{"formula": "MgZn3Se2TeS", "sg": "Cm, #8", "xc": "PET-OMat-S (machine-learned potential)", "volume per atom [A^3/atom]": 25.0}
{"formula": "In2Al3P5", "sg": "R3m, #160", "xc": "PET-OMAD-S (machine-learned potential)", "volume per atom [A^3/atom]": 22.4}
{"formula": "BeZnSn2As4", "sg": "I-4, #82", "xc": "hybrid DFT (HSE06)", "volume per atom [A^3/atom]": 23.7}
{"formula": "TaNO", "sg": "I41md", "xc": "DFT (r2SCAN)", "volume per atom [A^3/atom]": 13.1, "experiment": "TaNO (P21/c): volume 10.76 Å³/atom (diffraction)"}
{"formula": "Nb5W2", "sg": "I4/mmm, #139", "xc": "PET-OMat-S (machine-learned potential)", "volume per atom [A^3/atom]": 17.6}
{"formula": "BaSrVO4", "sg": "Cmcm", "xc": "PET-OMat-S (machine-learned potential)", "volume per atom [A^3/atom]": 14.9}
{"formula": "ZrNbIr10", "sg": "C2/m, #12", "xc": "MACE-MPA-0 (machine-learned potential)", "volume per atom [A^3/atom]": 15.1}
{"formula": "ZnWSe4", "sg": "Pnc2, #30", "xc": "DFT (r2SCAN)", "volume per atom [A^3/atom]": 21.7}
{"formula": "scheelite yttrium niobate", "xc": "hybrid DFT (HSE06)", "volume per atom [A^3/atom]": 12.3, "experiment": "YNbO4 (C2/c): volume 12.36 Å³/atom (diffraction)"}
{"formula": "Sr2Sc2Ag2Te3Se3", "sg": "Amm2, #38", "xc": "DFT (PBEsol)", "volume per atom [A^3/atom]": 25.6}
{"formula": "Mg6Y6Rh2Ag2ZnAu", "sg": "P-6, #174", "xc": "DFT (r2SCAN)", "volume per atom [A^3/atom]": 22.3}
{"formula": "CaPtH4", "sg": "Immm, #71", "xc": "r2SCAN+rVV10+SOC", "volume per atom [A^3/atom]": 10.6}
{"formula": "ScSbS3", "sg": "C2/m", "xc": "rev-vdW-DF2", "volume per atom [A^3/atom]": 21.5}
{"formula": "HgZn4SeTe4", "sg": "Cm, #8", "xc": "DFT (PBEsol)", "volume per atom [A^3/atom]": 27.9}
{"formula": "MgZn5S2Se4", "sg": "Cm, #8", "xc": "DFT (PBEsol)", "volume per atom [A^3/atom]": 21.9}
{"formula": "Ba2ScTaO6", "sg": "P4/mmm, #123", "xc": "DFT (PBEsol)", "volume per atom [A^3/atom]": 13.8}
{"formula": "Cd8S3O2SeTe2", "sg": "Pmm2, #25", "xc": "SevenNet-0 (machine-learned potential)", "volume per atom [A^3/atom]": 26.3}
{"formula": "cadmium oxide (CdO)", "sg": "I4/mcm, #140", "xc": "DFT (PBEsol)", "volume per atom [A^3/atom]": 17.0, "experiment": "CdO (Fm-3m): volume 12.94 Å³/atom (diffraction)"}
{"formula": "Y3IrNi2Al3", "sg": "P-62m, #189", "xc": "DFT (r2SCAN)", "volume per atom [A^3/atom]": 18.6}
{"formula": "ilmenite SnTiO3", "xc": "optPBE-vdW", "volume per atom [A^3/atom]": 16.2}
{"formula": "Pt2CuGa", "sg": "P4/mmm, #123", "xc": "WC", "volume per atom [A^3/atom]": 14.0}
{"formula": "Pt3SSe2Te3", "sg": "Cm, #8", "xc": "r2SCAN+rVV10", "volume per atom [A^3/atom]": 22.2}
{"formula": "Pt5Ni", "sg": "P-62m, #189", "xc": "DFT (r2SCAN)", "remark": "doubtful", "volume per atom [A^3/atom]": 14.8}
{"formula": "SrCaScAgTe4", "sg": "P2/m, #10", "xc": "hybrid DFT (HSE06)", "volume per atom [A^3/atom]": 30.6}
{"formula": "InGaAl8As8Sb2", "sg": "C2", "xc": "DFT (PBEsol)", "volume per atom [A^3/atom]": 24.5}
{"formula": "Ga2Sn2Bi", "sg": "I4/mmm, #139", "xc": "DFT (r2SCAN)", "volume per atom [A^3/atom]": 25.1}
{"formula": "tin disulfide (SnS2)", "sg": "C2/m, #12", "xc": "rev-vdW-DF2", "volume per atom [A^3/atom]": 23.0}
{"formula": "Ba4SiGeO8", "sg": "Pm", "xc": "hybrid DFT (HSE06)", "volume per atom [A^3/atom]": 18.3}
{"formula": "Ag4SiGeS6", "sg": "Cm", "xc": "PET-OMAD-S (machine-learned potential)", "volume per atom [A^3/atom]": 21.0}
{"formula": "SnSi4C3Ge2", "sg": "Imm2", "xc": "rev-vdW-DF2", "volume per atom [A^3/atom]": 16.2}
{"formula": "AgBiOS", "sg": "P4/nmm, #129", "xc": "r2SCAN+D3(BJ)", "volume per atom [A^3/atom]": 17.5}
{"formula": "BaZn2InSn", "sg": "P4/nmm", "xc": "DFT (PBEsol)", "volume per atom [A^3/atom]": 24.5}